Formula	Space group	Case	Method	Remark	Result	lab value
trigonal AlCuTi	P3m1	-	HSE06 hybrid DFT	-	calculated electronic band gap 0.00 eV	-
Fe2Co2PdPtMnNi	R3m	-	DFT (PBE)	-	formation enthalpy 0.06 eV atom⁻¹	-
hcp Ni	-	(10-10)-oriented surface, film 8.5 angstroms in thickness	PET-OMat-S (machine-learned potential)	-	surface energy σ 2.05 J/m²	Ni (Fm-3m): mean surface energy 2.28 J/m²
rhombohedral ScNaSTe	R3m	-	PET-OMAD-S (machine-learned potential)	-	formation enthalpy -1.46 eV atom⁻¹	-
cubic NiW3	Pm-3m	(111)-oriented surface, film 6.7 angstroms in thickness	DFT (PBE)	-	calculated electronic band gap 0.00 eV	-
cubic Cs2SeBr6	Fm-3m	-	SCAN	doubtful: it includes the strain energy of another functional's geometry	formation enthalpy -1.23 eV atom⁻¹	-
RuCoAl2	P21	(100) surface, 9.3 Å film	DFT (PBE)	-	DOS within ~0.2 eV of E_F 1.229 states/eV per atom	-
PtAs2	P-3m1	-	DFT (PBE)	-	V/N 19.0 Å3/atom	PtAs2 (Pa-3): volume 17.70 Å³/atom (diffraction)
t-NbLaO4	-	(001)-oriented surface, film 11.7 angstroms in thickness	DFT (PBEsol)	-	ionization energy 6.89 eV	-
tetragonal MoSiC2	P-4m2	-	DFT (PBE)	-	formation enthalpy 0.39 eV atom⁻¹	-
HfTiC2	R-3m	(11-20) surface, 7.8 Å film	DFT-LDA	-	workfunction 4.13 eV	-
MnSbSe3	-	sheet	HSEsol	not the ground state	net magnetic moment μ 0.60 μB/atom	-